DFT results

With HSE06, we obtain for Sm3NbO7 [Cmcm] (remark: 4f levels left out) a calculated band gap of 4.27 eV.
With r2SCAN, we obtain for Ba5SrIr4O18 [C2] a largest atomic moment of 0.94 μB, a magnetisation of 0.00 T and a lead of parallel spins over the best other order of -81 meV per magnetic atom.
Calculations on DySe [Fm3̄m] with r2SCAN (remark: 4f moments left out) yield a net magnetic moment of 0.00 μB/atom.
With r2SCAN+rVV10, we obtain for Ga₂VO₄ [Imma] a density of 5.84 g/cm³, an energy above competing phases of 67 meV/atom and a cohesive energy of 5.39 eV/atom.
Calculations on La4PtCu3 [Pm] with r2SCAN yield a mean energy of a set of vacancies of 1.33 eV.
With r2SCAN+rVV10, we obtain for Cu2ZnSnTe3Se [P1] a net magnetic moment of 0.00 μB/atom.
Calculations on Y₂Ge [P6̄2m] with PBEsol yield a density of 5.62 g/cm³, an energy above competing phases of 85 meV/atom and a states at Fermi level of 1.07 per eV per atom.
Calculations on Sc₂GeTe₄ [Fd3̄m] with r2SCAN+rVV10 yield a formation energy of -0.96 eV/atom.
With r2SCAN, we obtain for the Mn₂FeCo(110) surface [F4̄3m] an adsorption energy of whole H2 in r2SCAN of -0.26 eV.
Calculations on tetragonal BiOBr [P4/nmm] with HSE06 yield a calculated band gap of 3.04 eV. When it is measured, the band gap is 2.92 eV (experimental value quoted from Springer Materials).
Calculations on ScOsGe [P6̄2m] (face: (0 0 1), rich: Ge) with r2SCAN yield a surface energy of the lowest termination of (001) at the Ge-rich limit of 1.35 J/m².
With r2SCAN, we obtain for CuGe12Si16P3 [P1] a density of 3.71 g/cm³, an energy above competing phases of 70 meV/atom and a cohesive energy of 4.21 eV/atom.
Calculations on BaLa₂MgO₅ [I4/mcm] with G0W0 with the Bethe-Salpeter equation (from r2SCAN) yield a calculated optical gap by G0W0 and the Bethe-Salpeter equation of 5.30 eV, an energy of the lowest direct exciton by G0W0 and the Bethe-Salpeter equation of 5.31 eV and a calculated binding energy of the exciton that the optical gap counts of 0.52 eV.
Calculations on LiI·H₂O [Pmma] with r2SCAN+rVV10 yield a net magnetic moment of 0.00 μB/atom.
Calculations on Mg₃InN [Pm3̄m] with r2SCAN+rVV10 yield a net magnetic moment of 0.00 μB/atom.
With PBEsol, we obtain for Ti₃AuN [Pm3̄m] a formation energy of -1.13 eV/atom.